CrBr2 (Cmc21) was studied in r2SCAN (remark: not the ground state), where its net magnetic moment μ equals 1.33 μ_B/atom.
Sr3Fe3Si2NbO14 (P321) (spins parallel) was studied in PBEsol, where its lattice parameter a equals 8.288 angstrom, its c lattice constant equals 5.116 angstrom, its ρ equals 4.384 g/cm3 and its mean nearest-neighbour distance equals 1.847 angstrom. Experiment gives Sr3Fe3Si2NbO14 (P321) a = 8.256, c = 5.131 Å (295 K, X-ray powder diffraction).
Within PBEsol, La4Co4AlGa (C2) is found to have an enthalpy of formation of -0.28 eV atom⁻¹.
HfNbPtS6 (P3m1) was studied in r2SCAN, where its calculated bandgap energy equals 0.00 eV.
Ti2MnPt2CoAl2 (C2) was studied in PBEsol (remark: not the ground state), where its DOS within ~0.4 eV of EF equals 0.597 states/eV per atom, its electron spin polarization in an energy window around EF equals -7.95 %, its maximum atom-resolved spin moment equals 1.187 μ_B and its total-energy difference E − E(ordered P-4m2) equals 1.387 meV per atom.
Mo3Ir (P3m1) was studied in PBEsol, where its ρ equals 13.19 g/cm3, its mean nearest-neighbour distance equals 2.731 angstrom, its lattice parameter a equals 2.746 angstrom, its c lattice constant equals 27.77 angstrom and its mean Mo-site bond distance (CN = 12) equals 2.789 angstrom.
Mo2Sb3 (R-3c) was studied in LDA, where its DOS within ~0.2 eV of EF equals 0.979 states/eV per atom.
BaMgSi (P6_3/mmc) was studied in rMS-RPBEl, where its enthalpy of formation equals -0.31 eV atom⁻¹.
Mn2AlB2 MAB phase (uniaxial [001] strain of -1%) was studied in HISS (remark: doubtful: the run may have ended in a false, metastable or unconverged electronic or spin state), where its atomic volume equals 8.8 Å3/atom. When unstrained Mn2AlB2 (Cmmm) is measured, the volume is 9.35 Å³/atom (diffraction).
Sc3CoIn2 (P4/mmm) was studied in PBEsol+SOC, where its net magnetic moment μ equals 0.02 μ_B/atom.
MgRh4Al3 (Cmmm) was studied in PET-OMAD-S (machine-learned potential), where its atomic volume equals 13.4 Å3/atom.
In2SeS (R3m) was studied in r²SCAN+rVV10, where its hole effective mass (harmonic mean over directions) equals 0.271 m_0.
Ti2SnN (P6_3/mmc) was studied in AM05, where its DOS within ~0.2 eV of EF equals 0.734 states/eV per atom.
W2MoPt (R-3m) was studied in MACE-MPA-0 (machine-learned potential), where its softest optical mode frequency at q = 0 (negative if unstable) equals -50.38 cm⁻¹.
Within HSE06, MAX-phase Nb2GaC is found to have an atomic volume of 14.3 Å3/atom.
AlGeSb (P-3m1) was studied in HSE06, where its DOS within ~0.2 eV of EF equals 0.049 states/eV per atom.